Calculations on NbVF6 (I4/mmm) (-1% biaxial strain in the (110) plane) with DFT (PBEsol) yield a lattice constant a of 5.623 Å, a lattice constant c of 7.849 Å, a density of 3.451 g/cm³, a mean distance to the nearest neighbour of 1.973 Å, a shortest distance from Nb to its first shell of neighbours of 1.964 Å and a longest distance from Nb to its first shell of neighbours of 2.002 Å. Calculations on BiSO (I4/mmm, tetragonal) with DFT (r2SCAN) yield a lattice constant a of 3.932 Å, a lattice constant c of 14.68 Å, a density of 7.525 g/cm³ and a mean distance to the nearest neighbour of 2.249 Å. With DFT (r2SCAN), we obtain for LaYAl2O6 (Imm2, orthorhombic) (uniaxial strain ε = +1.6% along [100]) a lattice constant a of 5.381 Å, a lattice constant b of 7.444 Å, a lattice constant c of 5.309 Å, a density of 5.899 g/cm³, a mean distance to the nearest neighbour of 1.985 Å and a shortest distance from Al to its first shell of neighbours of 1.884 Å. With r2SCAN+D3(BJ), we obtain for C10H24P2O4 (C2/m) (at 2 GPa) a lattice constant a of 11.03 Å, a lattice constant b of 8.307 Å, a density of 1.383 g/cm³, a mean distance to the nearest neighbour of 1.201 Å, a shortest distance from H to its first shell of neighbours of 1.087 Å and a longest distance from H to its first shell of neighbours of 1.434 Å. When C10H2I2O2S2 (P21/c) is measured, a = 4.168, b = 6.676 Å (single crystal, 93.1 K, single-crystal X-ray diffraction, on the paper's own axes). Calculations on C10H2I2O2S2 (P21/c, monoclinic) (at 3 GPa) with r2SCAN+D3(BJ) yield a lattice constant a of 3.785 Å, a lattice constant b of 6.569 Å, a lattice constant c of 20.32 Å, a density of 3.138 g/cm³, a mean distance to the nearest neighbour of 1.391 Å and a shortest distance from O to its first shell of neighbours of 1.227 Å. With r2SCAN+rVV10, we obtain for CrTe5 (Cmcm, orthorhombic) a lattice constant a of 3.861 Å, a lattice constant b of 14.13 Å, a lattice constant c of 13.93 Å, a density of 6.031 g/cm³ and a mean distance to the nearest neighbour of 2.807 Å. Measurements on C5H10N2O7P2 (P-1) find a = 8.422, b = 8.604, c = 8.182 Å (298 K, powder X-ray diffraction, on the paper's own axes). Calculations on C5H10N2O7P2 (P-1) (at 2 GPa) with HSE06+D3 yield a lattice constant a of 8.011 Å, a lattice constant b of 8.122 Å, a lattice constant c of 8.327 Å, a density of 2.082 g/cm³, a mean distance to the nearest neighbour of 1.154 Å and a shortest distance from C to its first shell of neighbours of 1.074 Å. Calculations on Fe4CoIn2 (R-3m, rhombohedral) (uniaxial strain ε = +1.5% along [0001]) with DFT (PBEsol) yield a lattice constant a of 4.190 Å, a lattice constant c of 18.58 Å, a density of 9.027 g/cm³, a mean distance to the nearest neighbour of 2.457 Å, a shortest distance from Co to its first shell of neighbours of 2.539 Å and a longest distance from Co to its first shell of neighbours of 2.610 Å. Calculations on LuAgMo2O8 (P-3m1, trigonal) (at 5 GPa) with hybrid DFT (HSE06) yield a lattice constant a of 5.844 Å, a lattice constant c of 6.292 Å, a density of 5.378 g/cm³, a mean distance to the nearest neighbour of 1.836 Å, a shortest distance from Ag to its first shell of neighbours of 2.481 Å and a longest distance from Ag to its first shell of neighbours of 2.481 Å. With DFT (r2SCAN), we obtain for GaSnBi (I4mm, tetragonal) a lattice constant a of 3.563 Å, a lattice constant c of 12.19 Å, a density of 8.532 g/cm³, a mean distance to the nearest neighbour of 3.059 Å, a shortest distance from Bi to its first shell of neighbours of 3.145 Å and a longest distance from Bi to its first shell of neighbours of 3.587 Å. Measurements on unstrained Fe2Si (P-3m1) find a = 3.978, c = 5.069 Å (single crystal, single-crystal X-ray diffraction). Measurements on unstrained Fe2Si (phase not stated) find a density of 7 g/cm³. Calculations on Fe2Si (P-3m1, trigonal) (ε_biax = -1% in the (0001) plane) with DFT (PBEsol) yield a lattice constant a of 3.846 Å, a lattice constant c of 4.809 Å, a density of 7.536 g/cm³, a mean distance to the nearest neighbour of 2.344 Å, a shortest distance from Fe to its first shell of neighbours of 2.326 Å and a longest distance from Fe to its first shell of neighbours of 2.416 Å. With DFT (r2SCAN), we obtain for TaMoSi3C5 (P3m1) a lattice constant a of 3.147 Å, a lattice constant c of 13.51 Å, a density of 6.035 g/cm³ and a mean distance to the nearest neighbour of 1.941 Å. Calculations on LaAg5Se4 (C2/m, monoclinic) (ε_biax = +1.6% in the (100) plane) with DFT (r2SCAN) yield a lattice constant a of 8.492 Å, a lattice constant b of 14.62 Å, a lattice constant c of 4.473 Å, a density of 6.620 g/cm³, a mean distance to the nearest neighbour of 2.688 Å and a shortest distance from La to its first shell of neighbours of 3.008 Å. When Fe3C (P6322) is measured, a = 4.77, c = 4.35 Å (ε). When Fe3C (Pnma) is measured, the density is 7694 kg/m³ (298 K). With DFT (PBEsol), we obtain for ε-Fe3C a lattice constant a of 4.581 Å, a lattice constant c of 4.256 Å, a density of 7.708 g/cm³, a mean distance to the nearest neighbour of 1.889 Å, a shortest distance from Fe to its first shell of neighbours of 1.889 Å and a longest distance from Fe to its first shell of neighbours of 1.889 Å. Calculations on Y4Au3Zn (P4/mmm) (-3% biaxial strain in the (001) plane) with DFT (r2SCAN) yield a lattice constant a of 3.476 Å, a lattice constant c of 14.77 Å, a density of 9.420 g/cm³, a mean distance to the nearest neighbour of 3.064 Å, a shortest distance from Au to its first shell of neighbours of 3.052 Å and a longest distance from Au to its first shell of neighbours of 3.742 Å. Experiment gives C2H3N (Cmc21) a = 6.187, b = 5.282, c = 7.887 Å (206 K, diffraction, on the paper's own axes). Calculations on beta-acetonitrile (C2H3N) (Cmc21) with HSE06+D3 (remark: doubtful: two programs disagree under rVV10) yield a lattice constant a of 6.007 Å. Calculations on SrSb2Co2O7 (C2, monoclinic) with PBE+U yield a lattice constant a of 9.664 Å, a lattice constant b of 5.429 Å, a lattice constant c of 8.563 Å and a β of the conventional cell of 111.4 °. With DFT (r2SCAN), we obtain for Cu3GeO4 (I-42m, tetragonal) a lattice constant a of 4.543 Å, a lattice constant c of 9.037 Å, a density of 5.828 g/cm³ and a mean distance to the nearest neighbour of 1.870 Å. With DFT (r2SCAN), we obtain for Cd4Hg2S5Se (P3m1, trigonal) a lattice constant a of 4.209 Å, a lattice constant c of 20.56 Å, a density of 5.737 g/cm³ and a mean distance to the nearest neighbour of 2.567 Å. Calculations on Ga3Se2S (P3m1, trigonal) (at 2 GPa) with HSE06+D3 yield a lattice constant a of 3.662 Å, a lattice constant c of 23.14 Å, a density of 4.934 g/cm³, a mean distance to the nearest neighbour of 2.397 Å, a shortest distance from S to its first shell of neighbours of 2.344 Å and a longest distance from S to its first shell of neighbours of 2.345 Å. Calculations on Cs2ScI5 (P4/mmm, tetragonal) (uniaxial strain ε = +0.75% along [001]) with hybrid DFT (HSE06) yield a lattice constant a of 8.452 Å, a lattice constant c of 5.823 Å, a density of 3.774 g/cm³, a mean distance to the nearest neighbour of 3.200 Å, a shortest distance from I to its first shell of neighbours of 2.868 Å and a longest distance from I to its first shell of neighbours of 2.911 Å. When C5H12O4 (I-4) at ambient pressure is measured, a = 6.087, c = 8.496 Å (15 K, diffraction). With HSE06+D3, we obtain for tetragonal pentaerythritol (C5H12O4) (at 6 GPa) a lattice constant a of 5.826 Å, a lattice constant c of 7.658 Å, a density of 1.739 g/cm³, a mean distance to the nearest neighbour of 1.071 Å, a shortest distance from O to its first shell of neighbours of 0.991 Å and a longest distance from O to its first shell of neighbours of 0.991 Å. Calculations on Li2TeCl6 (P-31m, trigonal) with HSE06+D3 yield a lattice constant a of 6.415 Å, a lattice constant c of 6.060 Å, a density of 2.724 g/cm³, a mean distance to the nearest neighbour of 2.545 Å, a shortest distance from Li to its first shell of neighbours of 2.569 Å and a longest distance from Li to its first shell of neighbours of 2.569 Å. Calculations on TiAlMo12 (P2/m, monoclinic) (at 12 GPa) with DFT (r2SCAN) yield a lattice constant a of 6.778 Å, a lattice constant b of 4.376 Å, a lattice constant c of 7.581 Å, a density of 9.762 g/cm³, a mean distance to the nearest neighbour of 2.639 Å and a shortest distance from Mo to its first shell of neighbours of 2.621 Å. Calculations on Cr2AuSe4 (Fd-3m, cubic) (parallel spin configuration) with DFT (PBEsol) yield a lattice constant a of 10.48 Å, a density of 7.128 g/cm³ and a mean distance to the nearest neighbour of 2.492 Å. With HSE06+D3, we obtain for FeNb2S6 (Cm, monoclinic) (uniaxial strain ε = +1.6% along [010]) a lattice constant a of 5.496 Å, a lattice constant b of 9.732 Å, a lattice constant c of 6.411 Å, a density of 4.389 g/cm³, a mean distance to the nearest neighbour of 2.327 Å and a shortest distance from Fe to its first shell of neighbours of 2.293 Å. Calculations on Sr2LaWO6 (C2/m) with DFT (r2SCAN) yield a lattice constant a of 10.13 Å, a lattice constant b of 5.945 Å, a lattice constant c of 6.024 Å, a density of 6.560 g/cm³, a mean distance to the nearest neighbour of 2.130 Å and a β of the conventional cell of 124.1 °. With DFT (r2SCAN), we obtain for W2FePt9 (P4/mmm, tetragonal) a lattice constant a of 3.937 Å, a lattice constant c of 11.72 Å, a density of 19.92 g/cm³ and a mean distance to the nearest neighbour of 2.741 Å. Calculations on InGa6P3As4 (R3m) (+3% biaxial strain in the (0001) plane) with DFT (r2SCAN) yield a lattice constant a of 4.107 Å, a lattice constant c of 67.57 Å, a density of 4.673 g/cm³, a mean distance to the nearest neighbour of 2.424 Å, a shortest distance from P to its first shell of neighbours of 2.354 Å and a longest distance from P to its first shell of neighbours of 2.532 Å. With DFT (r2SCAN), we obtain for Sb4SeTe5 (Imm2) (at 4.5 GPa) a lattice constant a of 4.142 Å, a lattice constant b of 6.095 Å, a lattice constant c of 22.63 Å, a density of 6.998 g/cm³, a mean distance to the nearest neighbour of 2.984 Å and a shortest distance from Se to its first shell of neighbours of 2.902 Å. Calculations on Ti2Cu3Ag3 (Pmm2) (+2.4% biaxial strain in the (001) plane) with DFT (r2SCAN) yield a lattice constant a of 4.587 Å, a lattice constant b of 5.840 Å, a lattice constant c of 4.566 Å, a density of 8.282 g/cm³, a mean distance to the nearest neighbour of 2.662 Å and a shortest distance from Ti to its first shell of neighbours of 2.672 Å. Calculations on Zr3ReAl3Si2 (P-62m, hexagonal) (uniaxial strain ε = +1% along [0001]) with DFT (r2SCAN) yield a lattice constant a of 6.584 Å, a lattice constant c of 4.152 Å, a density of 6.360 g/cm³, a mean distance to the nearest neighbour of 2.657 Å, a shortest distance from Si to its first shell of neighbours of 2.573 Å and a longest distance from Si to its first shell of neighbours of 2.854 Å.